We ran r2SCAN meta-GGA on tetragonal GaAlZnSe4 (space group I-4, tetragonal) and found that its shear sound speed (polycrystalline) is 2.416 km s⁻¹ and its Debye temperature ΘD from the average sound velocity is 275.8 K. We ran DFT (PBE) on the (110) alpha-Sn surface (H-terminated 11.5 Å slab) and found that its CBM depth below vacuum is 4.07 eV. When a sheet of hexagonal HfTe2 (space group P63mc, hexagonal) (number of layers: 2) is calculated with PBE+D3(BJ), the cleaving energy is 0.48 J m-2. We ran r2SCAN meta-GGA on substitutional As on the Se site (AsSe) (3-fold site) in orthorhombic Sb2Se3 (sublattice concentration 1/24) (remark: doubtful: it includes the strain energy of another functional's geometry) and found that its substitution energy E_sub is 1.37 eV. When a sheet of Zr2S3Se is calculated with DFT (PBEsol), the calculated band gap is 0.66 eV. When substitutional Se on the Br site (SeBr) in rhombohedral Cs2ClBr (space group R-3m, rhombohedral) (sublattice concentration 1/7) is calculated with DFT (PBE) (remark: doubtful), the maximum spin magnetic moment on a single atom is 0.802 μ_B. We ran revPBE on substitutional W on the Ti site (WTi) in trigonal MoTiNb2N4 (space group P-3m1, trigonal) (sublattice concentration 1/4) and found that its DOS near EF (about ±0.4 eV) is 0.404 states/eV per atom. When substitutional In on the Si site (InSi) in tetragonal NbSiAs (space group P4/nmm, tetragonal) (sublattice concentration 1/8) is calculated with r2SCAN meta-GGA, the DOS near EF (about ±0.4 eV) is 0.247 states/eV per atom. We ran rSCAN on substitutional Sn on the Nb site (SnNb) in B1 NbC (25% Sn-doped) and found that its DOS near EF (about ±0.4 eV) is 0.414 states/eV per atom. We ran DFT-LDA on substitutional Zn on the Al site (ZnAl) (site 2 of 4) in orthorhombic Al4InAs4Sb (space group Imm2, orthorhombic) (sublattice concentration 1/12) and found that its lattice parameter along the a axis is 4.043 Å, its b lattice parameter is 4.112 Å, its c-axis length is 29.45 Å, its mean distance between the dopant and its 4 nearest neighbours is 2.518 Å and its relative change in mean atomic volume is -0.514 %. When a neutral Te interstitial (Te_i) in trigonal PtHfSe2Te2 (space group P3m1, trigonal) (24-atom simulation cell) is calculated with r2SCAN+D3(BJ), the largest displacement magnitude among host-lattice atoms is 0.341 Å. When the (100) monoclinic GeSiN2O surface (space group P21, monoclinic) (19.2 Å thick film) is calculated with DFT (PBEsol), the calculated lowest direct band-gap energy E_dir is 3.171 eV. We ran r2SCAN+rVV10 on tetragonal InScYN3 (space group I4mm, tetragonal) (remark: doubtful) and found that its effective mass of electrons is 0.33 m0. We ran PBE+D3(BJ) on a neutral S interstitial (S_i) in trigonal GeSSe (space group P3m1, trigonal) (24-atom simulation cell) and found that its largest displacement magnitude among host-lattice atoms is 0.472 Å. When cubic SrBa3 (space group Fm-3m, cubic) is calculated with r2SCAN meta-GGA, the K0 is 9 GPa. When the (001) monoclinic TiZrO4 surface (space group P2/c, monoclinic) (12.7 Å thick film) is calculated with HSE06 hybrid DFT, the calculated band gap is 3.84 eV. In the lab, bulk TiZrO4 (alloy, Pbcn) shows a band gap of 3.65 eV (diffuse reflectance at room temperature). We ran DFT (PBEsol) on substitutional Al on the Ge site (AlGe) (4-fold site) in orthorhombic Ge3Si3N8 (space group Imm2, orthorhombic) (sublattice concentration 1/6) and found that its substitution energy E_sub is -0.69 eV. When cubic perovskite PbCsCl3 is calculated with r2SCAN meta-GGA, the V/N is 36.5 Å³/atom. In the lab, PbCsCl3 (Pm-3m) shows a volume of 35.22 Å³/atom (diffraction). When a neutral Zn vacancy (VZn) in defect chalcopyrite Al2ZnSe4 (35-atom simulation cell) is calculated with DFT (PBE), the total spin magnetic moment of the cell is 2 μ_B and the maximum spin magnetic moment on a single atom is 0.221 μ_B. When the (001) surface of β-TaNO (space group P21/c) (5.1 Å film) is calculated with HSE06@PBE, the E_vac − E_VBM is 7.12 eV. When cubic NiMg3K4F12 (space group Im-3m, cubic) is calculated with r2SCAN meta-GGA, the V/N is 12.6 Å³/atom. When CoPt2Ni (space group Pmmm) is calculated with PW91, the magnetic moment per atom is 0.83 μB/atom. When the (0001) rhombohedral Sb surface (space group R-3m, rhombohedral) (7.4 Å thick film) is calculated with PBE+D3(BJ), the surface energy is 0.42 J m-2. When the (100) orthorhombic SnNiCuAg surface (space group Pmn21, orthorhombic) (4.3 Å thick film) is calculated with DFT (PBEsol), the WF is 4.44 eV.